Computed values

We ran HSE06+BSE on Mg4CaSrO6 (No. 12) (+1.5% biaxial strain in the (001) plane) and found that its refractive index n at 589 nm with electron-hole interaction is 1.938.
When sodium trichloride (NaCl3) (No. 166) is calculated with r2SCAN, the calculated smallest direct gap is 2.600 eV.
When Pt2Ni3Pb4 (P3m1) (-0.75% biaxial strain in the (0001) plane) is calculated with PBEsol, the density of states N(E) averaged over approximately EF ± 0.2 eV is 0.525 states/eV per atom, the E_strain is 1.402 meV/atom and the average in-plane stress (σxx + σyy)/2 (tensile > 0) is -1.647 GPa.
We ran MACE-MPA-0 (machine-learned potential) on Ce2Cu2O2TeS (Imma) and found that its atomic volume is 18.0 Å^3/atom.
We ran MS-PBEl on Ag3TiF7 (Cm) and found that its calculated smallest direct gap is 1.657 eV.
Measurements on GaS (3-layer polytype, R-3m) find a band gap of 2.55 eV (film, room-temperature photoluminescence). When GaS (R-3m) (+2.4% uniaxial strain along [11-20], other dimensions held) is calculated with LDA, the calculated bandgap energy is 1.16 eV.
When Ag3TeSe4 (No. 65) (-1% uniaxial strain along [001]) is calculated with PBEsol, the E_strain is 0.347 meV/atom and the uniaxial stress σ (positive in tension) is -0.529 GPa.
In experiments on C10H6Cl2N2O4 (P-1), a = 4.782, b = 5.826, c = 10.702 Å (single crystal, 150 K, single-crystal X-ray diffraction, on the paper's own axes). When C10H6Cl2N2O4 (No. 2) (-1% biaxial strain in the (001) plane) is calculated with r²SCAN+D3(BJ), the unit-cell edge length a is 4.676 Å, the unit cell dimension b is 5.789 Å, the lattice parameter c is 10.52 Å, the calculated density is 1.766 g/cm³, the average nearest-neighbor distance ⟨dNN⟩ is 1.213 Å and the shortest center-to-vertex distance in the Cl coordination polyhedron is 1.721 Å.
We ran SevenNet-0 (machine-learned potential) on SnTiCa2O6 (No. 225) and found that its lowest zone-centre optic mode frequency (negative when imaginary) is -217.6 cm⁻¹.
When ZnTi3 (No. 139) is calculated with PBEsol, the density of states N(E) averaged over approximately EF ± 0.2 eV is 0.920 states/eV per atom and the avg. Fermi velocity vF is 2.148 10⁵ m/s.
When CrPdP (P-62m) (spins parallel) is calculated with r2SCAN, the density of states N(E) averaged over approximately EF ± 0.2 eV is 0.214 states/eV per atom, the spin polarization ratio near the Fermi energy is -5.16 % and the maximum site-projected spin moment is 3.229 μ_B.
When Zn2SSe (R3m) is calculated with PBEsol, the conduction-band effective mass is 0.13 m_0.